B3PW91 run on AuPS2 (space group Pm) finished: calculated band gap E_g = 1.89 eV
GGA-PBEsol run on IrRh2Pt12 (space group I4/m), at 10 GPa finished: calculated band gap E_g = 0.00 eV
r2SCAN+D3(BJ) run on C20H13Br2P (space group P-1) (remark: doubtful: the cell isn't fully relaxed) finished: calculated band gap E_g = 3.05 eV
r2SCAN+D3(BJ) run on C7H16F3NO3S (space group P-1), at 0.5 GPa finished: calculated band gap E_g = 6.84 eV
HSE run on Cd4MnS4Se (space group I-4), spins alternating (001) planes finished: calculated band gap E_g = 2.26 eV
SOGGA run on Hf3Si4C7 (space group R3m), on the lattice of Ti3Si4C7 finished: calculated band gap E_g = 0.67 eV
TASK run on AsS (space group C2/c), at 3 GPa finished: calculated band gap E_g = 1.90 eV [observed: AsS (P21/c) at ambient pressure: band gap = 2.4 eV (single crystal, photoconductivity threshold)]
DFT-LDA run on AgZnIn2 (space group R-3m), -2.4% biaxial strain in the (0001) plane finished: calculated band gap E_g = 0.00 eV
MN15-L run on CdI2-type ZrTe2 finished: calculated band gap E_g = 0.00 eV
HSE run on Al3As2Sb (space group Immm) finished: calculated band gap E_g = 0.00 eV
HSE run on Ga2Al2NP3 (space group P3m1) finished: calculated band gap E_g = 0.92 eV
HSE run on LiCuAg3Zn4 (space group Imm2), +1.5% biaxial strain in the (010) plane finished: calculated band gap E_g = 0.00 eV
MS0 run on Ge3Te4 (space group R-3m) finished: calculated band gap E_g = 0.00 eV
DFT-LDA run on AgAu3Bi4O8 (space group Imm2) finished: calculated band gap E_g = 1.06 eV
HSE run on SrCuSi2 (space group Cmcm) finished: calculated band gap E_g = 0.00 eV
GLLB-SC run on cassiterite (SnO2) finished: calculated band gap E_g = 3.02 eV [observed: band gap = 3.6 eV (300 K, optical)]
r²SCAN run on MnRu3Ge4 (space group R3) finished: calculated band gap E_g = 0.00 eV
DFT-LDA run on TaSi2 (space group Pnma), on the lattice of MoSi2 finished: calculated band gap E_g = 0.00 eV [observed: unstrained TaSi2 (P6222): band gap = 0 eV (a metal, no gap)]
HSE run on Ta7Fe (space group I4/mmm) finished: calculated band gap E_g = 0.00 eV
vdW-DF-cx run on PbHfN2 (space group P4/nmm) finished: calculated band gap E_g = 0.65 eV
HISS run on MnPd2In (space group Fm-3m), +3% biaxial strain in the (001) plane, other dimensions held finished: calculated band gap E_g = 0.00 eV
DD-PBE0 run on C14H14N4O4 (space group P-1), +3% biaxial strain in the (100) plane finished: calculated band gap E_g = 4.96 eV
rSCAN run on CdSc2Zr (space group P4/mmm), +2.25% biaxial strain in the (001) plane finished: calculated band gap E_g = 0.00 eV
r²SCAN run on ordered Nb3In0.5Ga0.5 (space group Pm-3) finished: calculated band gap E_g = 0.00 eV
SOGGA run on YHfNi2 (space group P4/mmm) finished: calculated band gap E_g = 0.00 eV
HSE run on Rb3RhO4 (space group I4/mmm), -3% uniaxial strain along [100], other dimensions held finished: calculated band gap E_g = 1.09 eV
r2SCAN+D4 run on C3Cl3N3 (space group C2/c), at 2 GPa finished: calculated band gap E_g = 3.88 eV
AM05 run on InB4NP4 (space group R3m) finished: calculated band gap E_g = 0.00 eV
HSE06@PBE run on montroydite (HgO) (space group Pnma) finished: calculated band gap E_g = 2.17 eV [observed: band gap = 2.2 eV (at an unstated temperature)]
evGW@r2SCAN run on Li2TiF6 (space group P42/mnm) finished: calculated band gap E_g = 11.33 eV
MS-B86bl run on Ga5N4Sb (space group R3m), -0.5% biaxial strain in the (0001) plane finished: calculated band gap E_g = 0.00 eV
B3PW91 run on AlSF (space group Amm2) finished: calculated band gap E_g = 4.41 eV